{"formula": "BSe", "sg": "R-3m", "case": "on the lattice of BS", "xc": "r2SCAN+D4", "remark": "doubtful: a control may not isolate what it is meant to, or may not be quite as described", "calculated smallest direct gap [eV]": 3.832}
{"formula": "AgCuIn2Te4", "sg": "I-4, No. 82", "case": "under 3 GPa pressure", "xc": "HSE06", "calculated smallest direct gap [eV]": 1.152}
{"formula": "Ba2MgS3", "sg": "P-3m1, No. 164", "case": "same cell size and shape as Sr2MgS3", "xc": "r2SCAN0+SOC", "calculated smallest direct gap [eV]": 3.906}
{"formula": "PbSnO3", "sg": "R-3", "case": "on the lattice of CdSnO3", "xc": "HSE06", "calculated smallest direct gap [eV]": 3.394, "experiment": "unstrained PbSnO3 (Fd-3m): band gap 2.8 eV (powder, UV-vis diffuse reflectance)"}
{"formula": "ordered PbHg2Se1.5S1.5", "sg": "P1, No. 1", "xc": "GW (G₀W₀@HSE06)", "calculated smallest direct gap [eV]": 2.324}
{"formula": "ordered CuGaSe1.5S0.5", "sg": "C2, No. 5", "case": "under 4 GPa pressure", "xc": "HISS", "calculated smallest direct gap [eV]": 2.395, "experiment": "CuGaSe1.5S0.5 (alloy, I-42d) at ambient pressure: band gap 1.87 eV (experimental value quoted from Samanta)"}
{"formula": "ordered In0.25Ga0.5Al0.25As", "sg": "R3m, No. 160", "case": "same cell size and shape as InGa2AlP4", "xc": "HSE06", "calculated smallest direct gap [eV]": 1.734}
{"formula": "MgAl2S4", "sg": "R-3m, No. 166", "xc": "PBEsol+D3", "calculated smallest direct gap [eV]": 2.163, "experiment": "MgAl2S4 (Pnma): band gap 4.14 eV (single crystal, 300 K, optical energy gap)"}